DFT results

Calculations on CaMgB8 (Pmn21) with MACE-MPA-0 (machine-learned potential) yield a volume of 9.4 Å³/atom.
With r²SCAN, we obtain for SrMg5Se6 (C2/m) a volume of 22.2 Å³/atom.
With MACE-MPA-0 (machine-learned potential), we obtain for Ba2CoN2 (C2/m) a volume of 21.6 Å³/atom.
With MACE-MPA-0 (machine-learned potential), we obtain for Ag2AlBS4 (C2) a volume of 19.0 Å³/atom.
Calculations on Nb3Ru3GeSi2 (P-62m) with GGA-PBEsol yield a volume of 14.8 Å³/atom.
With HSE, we obtain for Rb2KOCl (Cmcm) a volume of 29.6 Å³/atom.
Calculations on Au3GeSb (P-1) with MACE-MPA-0 (machine-learned potential) (remark: doubtful) yield a volume of 22.3 Å³/atom.
With r²SCAN, we obtain for Y6Co3Pd2AuC3 (C2/m) a volume of 17.8 Å³/atom.
Calculations on CoNi2Al2 (R-3m) with EAM (force field) yield a volume of 12.1 Å³/atom.
With DFT-LDA, we obtain for Zn3V2O8 (R-3m) a volume of 10.6 Å³/atom.
With EAM (force field), we obtain for Mg2CuAl (P4mm) a volume of 18.4 Å³/atom.
With r2SCAN-L, we obtain for Ag3Sb (P63/mmc) a volume of 19.8 Å³/atom. In experiments on Ag3Sb (Pmm2), the volume is 18.69 Å³/atom (diffraction).